Simulation summary

vdW-DF-C09 predicts that Ba2Sr2SiGe [P-4m2] has an electron effective mass of 0.18 m_e.
HSE06+D3 gives ZrSn2S2Se4 [Cm] (at 4 GPa) a longest distance from S to its first shell of neighbours of 2.608 Å and a change in volume of -11.54 %.
DFT (r2SCAN) gives ordered Mo₀.₅W₂.₅Ta [Pm, #6] a density of states within about 0.2 eV of the Fermi level of 0.349 states/eV per atom.
DFT (PBEsol) gives AgAu₆Pt [I4/mmm, #139] (biaxial ε∥ = +0.75%, (110) plane) a calculated band gap of 0.00 eV.
DFT (r2SCAN) gives ordered Hf₀.₅Zr₀.₂₅Ti₀.₂₅N [C2/m, #12] (biaxial ε∥ = -1.5%, (100) plane) a longest distance from Ti to its first shell of neighbours of 2.228 Å and a strain normal to the (100) plane of 1.201 %.
DFT (r2SCAN) predicts that ordered Zn₀.₅Cd₀.₅SiAs₂ [I4̄, #82] has a formation energy of -0.23 eV/atom.
optB88-vdW gives Fe₅Ta₄Zr [P4/mmm, #123] (under an applied pressure of 6 GPa) a density of states within about 0.2 eV of the Fermi level of 0.787 states/eV per atom, a spin polarisation near the Fermi level of 66.58 % and a largest spin moment on one atom of 1.043 μB.
TPSS gives AuC₂Hf₄Hg [P6̄m2, #187] a density of states within about 0.2 eV of the Fermi level of 0.518 states/eV per atom.
DFT (r2SCAN) predicts that La₂Pt₃Zn₃ [Amm2, #38] has a density of 10.85 g/cm³, a mean distance to the nearest neighbour of 2.720 Å, a lattice constant a of 4.495 Å, a lattice constant b of 5.959 Å, a lattice constant c of 12.10 Å and a mean distance from the Zn site to its first shell of neighbours of 2.823 Å.
vdW-DF predicts that Ba3NiO4 [R-3c] (-0.5% biaxial strain in the (0001) plane) has a magnetic moment of 0.25 μB/atom.
TPSS gives F₆NaRhSr [P312, #149] (biaxial ε∥ = +0.8%, (0001) plane) a calculated smallest direct gap of 2.460 eV.
DFT (r2SCAN) gives Al₂CrIn [I4/mmm, #139] a formation energy of 0.00 eV/atom.
MACE-MPA-0 (machine-learned potential) predicts that Au₈Li [I4/mmm, #139] has a bulk modulus of 119 GPa.
PET-OMat-S (machine-learned potential) gives C₃MoSiTi [P3m1, #156] a lowest optical phonon at the zone centre (negative if imaginary) of 56.26 cm⁻¹.
PBEsol+SOC gives CoPt₃ [Pm3̄m, #221] a density of states within about 0.2 eV of the Fermi level of 1.441 states/eV per atom, a largest spin moment on one atom of 1.902 μB and a largest orbital moment on one atom, in size of 0.066 μB. In experiments on it, the ordered moment is 1.64 μB (for Co, polarized neutron diffraction).
DFT (r2SCAN) predicts that BeCu₂Se₃SiTe [Pm, #6] has a calculated band gap of 0.00 eV.